Computed values

monoclinic O4 S1 Zn2 [P2/c]
functional: GGA-PBEsol
remark: doubtful: it includes the strain energy of another functional's geometry
E_form: -1.22 eV atom⁻¹

alpha-quartz germanium oxide [P3221], -0.75% uniaxial strain along [1-100]
functional: GGA-PBEsol
remark: doubtful
mh* (harmonic average over directions): 5.796 mₑ

tetragonal Ba2 Fe1 O6 Sn1 [P4/mmm], -2.25% uniaxial strain along [001], other dimensions held
functional: GGA-PBEsol
remark: doubtful
density of states N(E) averaged over approximately EF ± 0.2 eV: 0.100 states/eV per atom
near-EF spin polarization: 0.60 %

Li2AgCl3 [Immm]
functional: GGA-PBEsol
average electron effective mass: 0.42 mₑ

cubic SrRuO3 [Pm-3m], at 2.5 GPa
functional: HSE
theoretical band gap Eg: 0.00 eV
lab value: SrRuO3 (Pnma) at ambient pressure: band gap 0 eV (a metal, no gap)

scrutinyite (plumbic oxide)
functional: HSE
theoretical band gap Eg: 0.16 eV
lab value: PbO2 (β, P42/mnm): optical gap 1.7 eV

hexagonal CuGaSe2 (CGSe) [P63/mmc]
functional: GGA-PBEsol
cell volume per atom: 22.4 Å3/atom
lab value: CuGaSe2 (I-42d): volume 21.76 Å³/atom (293 K, diffraction)

monoclinic As2S3 (diarsenic trisulfide) [C2/m]
functional: HSE06@PBE
theoretical minimum direct band gap: 1.603 eV
lab value: As2S3 (phase not stated): smallest direct gap 2.9 eV (single crystal, optical absorption and reflectivity)

NiTe2 (nickel ditelluride), two-dimensional (2D) nanosheet
functional: GGA-PBEsol
density of states N(E) averaged over approximately EF ± 0.2 eV: 0.527 states/eV per atom

hexagonal Al1 C1 Nb1 Ti1 [P-6m2], -0.8% biaxial strain in the (0001) plane
functional: PET-OMAD-S (machine-learned potential)
strain energy Es: 1.754 meV atom⁻¹
average in-plane stress (tensile positive): -2.536 GPa

Mn3Fe3Ga2 [C2/m], +2.4% biaxial strain in the (010) plane
functional: GGA-PBEsol
total magnetic moment per atom: 1.23 μB per atom

Li2NbBiO6 [R3], -0.5% biaxial strain in the (0001) plane
functional: GGA-PBEsol
mh* (harmonic average over directions): 2.280 mₑ
strain energy Es: 0.592 meV atom⁻¹
average in-plane stress (tensile positive): -1.213 GPa

lonsdaleite germanium, +1.2% biaxial strain in the (10-10) plane
functional: GFN1-xTB (tight binding)
lowest ω_opt(Γ) (< 0 if imaginary): 50.93 cm-1

orthorhombic ordered Sn0.5Ge0.5O2 [Cmmm]
functional: PET-MAD-S 1.6 (machine-learned potential)
remark: without LO-TO splitting
highest Γ-point phonon frequency: 802 cm-1

cubic perovskite rubidium tribromoplumbate
functional: PET-OMat-S (machine-learned potential)
longitudinal wave speed cL in a polycrystal: 2.615 km/s
polycrystalline shear wave velocity: 1.347 km/s
Debye characteristic temperature from elastic data: 128.4 K

orthorhombic ordered Nb0.75Ta0.25Si2 [C222]
functional: PET-OMat-S (machine-learned potential)
lowest ω_opt(Γ) (< 0 if imaginary): 141.7 cm-1